DFT results

crystal	space group	system	theory	remark	average volume per atom [Å^3/atom]	lab value
BaAg2SnSe4	I-4	-	DFT-PBEsol	-	26.5	BaAg2SnSe4 (I222): volume 27.81 Å³/atom (298 K, diffraction)
AgSbS$_{2}$	P4mm, tetragonal	-	PBEsol+D3	-	20.6	AgSbS2 (C2/c): volume 23.17 Å³/atom (diffraction)
Co$_{4}$ZnSi$_{3}$	R3, rhombohedral	biaxially strained by -0.8% in the (0001) plane	DFT-PBEsol	-	10.8	-
LaTaN$_{2}$O	Fmmm, orthorhombic	-	MACE-MPA-0 (machine-learned potential)	-	13.3	-
Na2InBiCl6	R3	-	PET-OMat-S (machine-learned potential)	-	30.5	-
Y$_{2}$W	I4/mmm, tetragonal	at a pressure of 8 GPa	AM05	-	22.1	-
stannite Cu$_{2}$CdSnS$_{4}$	-	under uniaxial strain of +0.5% in the [100] direction	DFT-r2SCAN	-	21.2	-
6H-SiC	-	-	DFT (LDA)	-	10.2	volume 10.36 Å³/atom (6-layer polytype, diffraction)
CaSnCl$_{4}$	C2/m, monoclinic	-	rev-vdW-DF2	-	28.6	-
LiHfNO	Pmmn	-	DFT-PBEsol	-	10.5	-
MnPd	P4/mmm, tetragonal	at a pressure of 12 GPa	DFT-PBEsol	not the ground state	13.5	MnPd (P4/mmm) at ambient pressure: volume 14.84 Å³/atom (diffraction)
Mn3AlB4	Pmmm	-1% biaxial strain in the (001) plane	SevenNet-l3i5 (machine-learned potential)	doubtful: it relaxed to a cell whose proportions differ from the given one's by over 8%	8.5	-
Ca2Ni6SiC	R-3m	-	DFT-r2SCAN	-	13.6	-
Mo5Al2C2N	R-3m	at 15 GPa	DFT-PBEsol	-	11.8	-
Pt$_{16}$BiAs	C2/m, monoclinic	-	PET-OMat-S (machine-learned potential)	-	16.2	-
cubic inverse perovskite Ca$_{3}$GeO	-	-	DFT-PBEsol	-	20.5	volume 21.14 Å³/atom (diffraction)
RbMg4PAs2	P4/mmm	-	DFT-HSE06	-	25.4	-
BaTaRhO$_{6}$	P312, trigonal	-	DFT-r2SCAN	-	15.4	-
RbMgBiCl$_{6}$	P312, trigonal	-	DFT-r2SCAN	-	32.2	-
Rh$_{4}$Ga$_{3}$Ge	R3, rhombohedral	-	MACE-MPA-0 (machine-learned potential)	-	14.5	-
Sr$_{4}$Rh$_{2}$Au$_{2}$CN	I4/mmm, tetragonal	-	WC	-	21.8	-
Ba$_{4}$BiTe$_{2}$I	I4/mmm, tetragonal	-	mBEEF	-	45.9	-
PbSn$_{4}$O$_{9}$	C2, monoclinic	-	DFT-r2SCAN	-	15.7	-
GaB$_{2}$NSb$_{2}$	P3m1, trigonal	-	HISS	-	15.7	-
Rb$_{2}$CoF$_{4}$	I4/mmm, tetragonal	under uniaxial strain of -1% in the [110] direction	PET-OMat-S (machine-learned potential)	-	17.5	-
Ag2Ga2SSe3	P1	-	PET-OMat-S (machine-learned potential)	-	24.8	-
CaMg$_{3}$La$_{2}$Ir$_{4}$	C222, orthorhombic	-	DFT-PBEsol	-	21.1	-
ScAg2AsS4	P2/m	-	PET-MAD-S 1.6+D3(BJ) (machine-learned potential)	-	19.0	-
orthorhombic LaTiO$_{3}$	-	under uniaxial strain of +1.6% in the [001] direction	PET-OMAD-S (machine-learned potential)	-	12.3	unstrained LaTiO3 (Pnma): volume 12.52 Å³/atom (diffraction)
VPt$_{3}$Se$_{6}$Te$_{2}$	P3m1, trigonal	-	r2SCAN+D3(BJ)	-	21.8	-
B5NAs4	R3m	-	r2SCAN-L	-	12.3	-
ZrWS$_{3}$Se	Pm, monoclinic	under uniaxial strain of +4.5% in the [001] direction	r2SCAN+rVV10	-	21.2	-